Calculated properties

r²SCANh predicts that Na4MgSi2Se6 (C2) has a calculated Eg of 3.9 eV. Measurements on it find a band gap of 2.85 eV (monoclinic).

HSE06 gives monoclinic gallia a calculated Eg of 4.1 eV. Experiment gives it a band gap of 4.8 eV.

evGW0 gives HgRh2S4 (Fd-3m) a calculated Eg of 1.4 eV.

r2SCAN predicts that Sc3Hf3N5 (Cm) has a calculated Eg of 0.0 eV.

HSE06 gives CuHg2InS4 (Pmn2_1) a calculated Eg of 0.8 eV.

r²SCAN+rVV10 predicts that Y2ReAl3 (R-3m) has a calculated Eg of 0.0 eV.

r²SCAN+rVV10 gives Ag32Sn7IrSe32 (Cm) a calculated Eg of 0.2 eV.

HSE06 gives La7LuTa8O8N16 (Cm) (spin-paired calculation) a calculated Eg of 2.1 eV.

HSE06 predicts that La2O2(O2) (C2/m) has a calculated Eg of 5.3 eV.

r2SCAN predicts that Rb2TeSe4 (C2/m) has a calculated Eg of 1.2 eV.

G0W0 with spin-orbit coupling gives Bi2PdO4 (P4/ncc) a calculated Eg of 1.2 eV.

HSE06 predicts that cubic antiperovskite lithium oxide chloride has a calculated Eg of 6.4 eV.

r2SCAN predicts that Zn2InGaO5 (P6_3/mmc) has a calculated Eg of 1.8 eV. In the lab, it shows a band gap of 3.16 eV (powder, diffuse reflectance).

r2SCAN gives Zr8V15SbO56 (R3) a calculated Eg of 3.0 eV.

HSE06 gives Sr3AlAs3 (Cmce) a calculated Eg of 1.6 eV.

r²SCAN+rVV10 predicts that Ga3AsSe3 (Cm) has a calculated Eg of 0.8 eV. Experimentally, Ga2.25As0.75Se2.25 (alloy, sphalerite, F-43m) has a band gap of 1.7 eV (conductivity and Hall vs temperature).